DFT results

At the DFT-LDA level, orthorhombic Au3Zn2Al intermetallic (Cmmm, #65) shows a DOS near EF (about ±0.2 eV) of 0.228 states/eV per atom.
At the MS-PBEl level, Mg2Cu3As (R-3m) shows a DOS near EF (about ±0.2 eV) of 0.262 states/eV per atom.
According to HISS, tetragonal TiNbN (titanium niobium nitride) (P4/nmm, #129) has a DOS near EF (about ±0.2 eV) of 0.281 states/eV per atom.
According to vdW-DF-cx, HfZr3Cu2 (P4mm) (on the lattice of HfZr3Au2) has a DOS near EF (about ±0.2 eV) of 0.659 states/eV per atom.
At the HISS+SOC level, tetragonal Ag2Cu3Zn intermetallic (P4/mmm, #123) shows a DOS near EF (about ±0.2 eV) of 0.238 states/eV per atom.
According to WC, antiperovskite Lu3InN (Pm-3m) has a DOS near EF (about ±0.2 eV) of 0.366 states/eV per atom.
According to r2SCAN meta-GGA, LaPtGe2As (I4mm) has a DOS near EF (about ±0.2 eV) of 0.300 states/eV per atom.
According to OFR2, hexagonal Ti2Zn2InGa intermetallic (P-6m2, #187) has a DOS near EF (about ±0.2 eV) of 0.340 states/eV per atom.
At the HSE06 hybrid DFT level, tetragonal ZrTa7 intermetallic (P4/mmm, #123) shows a DOS near EF (about ±0.2 eV) of 1.201 states/eV per atom.
At the DFT (PBEsol) level, CuRh2Pt (I4/mmm) (on the lattice of IrRh2Pt) shows a DOS near EF (about ±0.2 eV) of 1.127 states/eV per atom, an average electron speed at the Fermi level of 2.641 10⁵ m/s, a direction-averaged Drude plasma frequency of 4.366 eV, an intraband plasma energy for polarisation parallel to the basal plane of 4.906 eV, an intraband plasma energy for polarisation parallel to the c axis of 3.008 eV and a (ρλ)_avg over directions of 9.736 10⁻¹⁶ Ω m².
At the MS-PBEl level, GeTe3 (P4/mmm) (remark: doubtful) shows a DOS near EF (about ±0.2 eV) of 0.395 states/eV per atom and an average electron speed at the Fermi level of 11.02 10⁵ m/s.
According to DFT (PBEsol), cubic RuCuP (ruthenium copper phosphide) (F-43m, #216) (on the lattice of RuPdP) has a DOS near EF (about ±0.2 eV) of 0.531 states/eV per atom, an average electron speed at the Fermi level of 5.837 10⁵ m/s, a direction-averaged Drude plasma frequency of 6.302 eV and a (ρλ)_avg over directions of 8.336 10⁻¹⁶ Ω m².
According to AM05, In3AlN3As (Cm) has a DOS near EF (about ±0.2 eV) of 0.111 states/eV per atom.
At the r2SCAN meta-GGA level, CaCd5 (P6/mmm) shows a DOS near EF (about ±0.2 eV) of 0.355 states/eV per atom, a direction-averaged Drude plasma frequency of 5.676 eV, an intraband plasma energy for polarisation parallel to the basal plane of 5.358 eV, an intraband plasma energy for polarisation parallel to the c axis of 6.263 eV, a (ρλ)_avg over directions of 14.97 10⁻¹⁶ Ω m² and a ρ0λ within the basal plane of 15.65 10⁻¹⁶ Ω m².
According to r2SCAN meta-GGA, RhCu4Al5 (P4/m) has a DOS near EF (about ±0.2 eV) of 0.217 states/eV per atom.
According to optPBE-vdW, tetragonal BaLa2Au intermetallic (P4mm, #99) has a DOS near EF (about ±0.2 eV) of 1.360 states/eV per atom and an average electron speed at the Fermi level of 2.622 10⁵ m/s.
According to N12, Y2CoGe3 (Cm) has a DOS near EF (about ±0.2 eV) of 0.580 states/eV per atom.
According to HSE06 hybrid DFT, orthorhombic CoSn4 intermetallic (Ccce, #68) has a DOS near EF (about ±0.2 eV) of 0.257 states/eV per atom.
According to DFT-LDA, tetragonal HfZnGa2 intermetallic (P4/mmm, #123) has a DOS near EF (about ±0.2 eV) of 0.298 states/eV per atom, an average electron speed at the Fermi level of 7.868 10⁵ m/s, a Hill shear modulus of 74.92 GPa, an E_Hill of 187.8 GPa, a c11 of 216.8 GPa and a c12 of 76.43 GPa.
At the HISS level, rhombohedral PtNi intermetallic (R-3m, #166) shows a DOS near EF (about ±0.2 eV) of 0.261 states/eV per atom, a spin polarisation in the vicinity of the Fermi level of 3.38 % and a largest single-site spin moment (m_max) of 1.199 μ_B. In experiments on Ni0.5Pt0.5 (alloy, Fm-3m), the ordered moment is 0.28 μB (for Ni, magnetic diffuse neutron scattering).
At the HSE06 hybrid DFT level, L12 zirconium trialuminide (at 12 GPa) shows a DOS near EF (about ±0.2 eV) of 0.418 states/eV per atom and an average electron speed at the Fermi level of 7.530 10⁵ m/s.
At the DFT (PBEsol) level, GaBiS4 (Cmmm) shows a DOS near EF (about ±0.2 eV) of 0.638 states/eV per atom.
According to optB86b-vdW, orthorhombic Ru2RhNiAl4 intermetallic (Pmm2, #25) has a DOS near EF (about ±0.2 eV) of 0.233 states/eV per atom.
According to optPBE-vdW, YZnP (P-6m2) (on the lattice of YCuP) has a DOS near EF (about ±0.2 eV) of 0.121 states/eV per atom, a (ρλ)_avg over directions of 79.25 10⁻¹⁶ Ω m² and a ρ0λ within the basal plane of 76.46 10⁻¹⁶ Ω m².